Simulation summary

According to GGA-PBE, trigonal Zr$_3$W$_3$Al$_2$C$_4$ [P-3m1, no. 164] (keeping the Ti$_3$W$_3$Al$_2$C$_4$ lattice) has a calculated electronic band gap of 0.00 eV. At the HSE06@PBE level, trigonal GeSi$_2$ [P3m1, no. 156] shows a calculated electronic band gap of 1.06 eV. At the GGA-PBEsol level, rhombohedral Hf$_2$RuNiSi$_2$ [R-3m, no. 166] (at p = 6 GPa) shows a calculated electronic band gap of 0.00 eV. At the HSE06@PBE level, monoclinic K$_2$PbSnO$_3$ [C2, no. 5] ((001) biaxial strain, ε = -1%) (remark: doubtful: the step to a band edge, which was taken from another method's bands, may not hold here) shows a calculated electronic band gap of 1.89 eV. According to r²SCAN, KTaO3 [Pm-3m] (-3% biaxial strain in the (001) plane) has a calculated electronic band gap of 2.65 eV. Measurements on KTaO3 (Pm-3m) find a band gap of 3.6 eV (n-type). At the LDA level, Ag2AuSn [P3m1] (+1% biaxial strain in the (0001) plane) shows a calculated electronic band gap of 0.00 eV. At the GW (G0W0@PBE) level, trigonal InGa$_3$Te$_4$ [P3m1, no. 156] shows a calculated electronic band gap of 0.96 eV. According to optB88-vdW, tetragonal Zr$_2$N [P4$_2$/mnm, no. 136] (under uniaxial strain of +1.2% in the [001] direction) has a calculated electronic band gap of 0.00 eV. According to HSE03, trigonal NiBr$_2$ [P-3m1, no. 164] has a calculated electronic band gap of 2.95 eV. Experiment gives NiBr2 (phase not stated) a band gap of 3.5 eV (charge-transfer gap). At the HSEsol level, hexagonal NaLiSe$_2$ [P-6m2, no. 187] shows a calculated electronic band gap of 1.20 eV. At the GGA-PBEsol level, tetragonal Ti$_4$Ru$_5$Ni [P4/mmm, no. 123] (-1.5% (110) biaxial strain, out-of-plane dimension fixed) shows a calculated electronic band gap of 0.00 eV. According to PBE0@PBE, orthorhombic TaNbSe$_5$ [Pmm2, no. 25] has a calculated electronic band gap of 1.89 eV. At the PBE+D3+SOC level, orthorhombic GeSiO$_4$ [Cmmm, no. 65] (sheared by +1.5% between the [001] and [010] axes) shows a calculated electronic band gap of 2.49 eV. According to HSE06@PBE, KLiSO4 [P63] has a calculated electronic band gap of 7.10 eV. According to HSE06@PBE, rhombohedral Sn$_3$SSe$_5$ [R3, no. 146] ((0001) biaxial strain, ε = +0.75%) has a calculated electronic band gap of 1.01 eV. Experiment gives unstrained Sn3SSe5 (alloy, P-3m1) an optical gap of 1.41 eV (300 K, piezoreflectance). According to LDA+SOC, rock-salt GeSe (at p = 2 GPa) (remark: doubtful: so small a gap may close between the k-points) has a calculated electronic band gap of 0.09 eV. Experiment gives GeSe (Pnma) at ambient pressure a band gap of 1.13 eV (single crystal, room-temperature absorption). At the HSE06@PBE level, La3BiO4Cl4 [I4mm] shows a calculated electronic band gap of 5.24 eV. At the BLYP level, Hf4CN3 [I4/mmm] shows a calculated electronic band gap of 0.00 eV. At the r²SCAN level, cubic LiPb [Fd-3m, no. 227] (keeping the LiIn lattice) shows a calculated electronic band gap of 0.00 eV. At the PBE0@PBE level, tetragonal Rb$_5$PI$_2$ [P4/mmm, no. 123] shows a calculated electronic band gap of 1.80 eV. At the r²SCAN level, tetragonal LaIrGe [I4$_1$md, no. 109] (under uniaxial strain of +1.6% in the [001] direction) shows a calculated electronic band gap of 0.00 eV. In experiments on unstrained LaIrGe (tI12 (LaPtSi), I41md), the band gap is 0 eV (a metal, no gap). According to TPSS, trigonal Ge$_2$PbC$_3$ [P3m1, no. 156] has a calculated electronic band gap of 0.00 eV. At the GGA-PBEsol level, an atomically thin sheet of TiReS$_4$ shows a calculated electronic band gap of 0.00 eV. At the GFN1-xTB (tight binding) level, Ag2HgI4 [I-4] (+2.4% biaxial strain in the (001) plane) shows a calculated electronic band gap of 3.17 eV. As measured, Ag2HgI4 (I-4) has a band gap of 2.45 eV (nanostructure, diffuse reflectance).